Compound; Space group; Case; Theory; Calculated minimum direct band gap [eV]; experiment
cubic cesium germanium triiodide; -; -; PBEsol+D3; 0.442; CsGeI3 (R3m): band gap 1.6 eV
Ga2TeSe; P-6m2, no. 187; pressure: 2 GPa; HSE06@PBE; 0.868; GaTe0.5Se0.5 (alloy, monoclinic, C2/m): band gap 1.8 eV (nanostructure, photoluminescence)
KLaAsCl; R3m; -; PBE0@PBE; 3.427; -
BaSrZr2O6; Pmm2, no. 25; under biaxial strain of +1.5% in the (001) plane; HSEsol; 4.920; -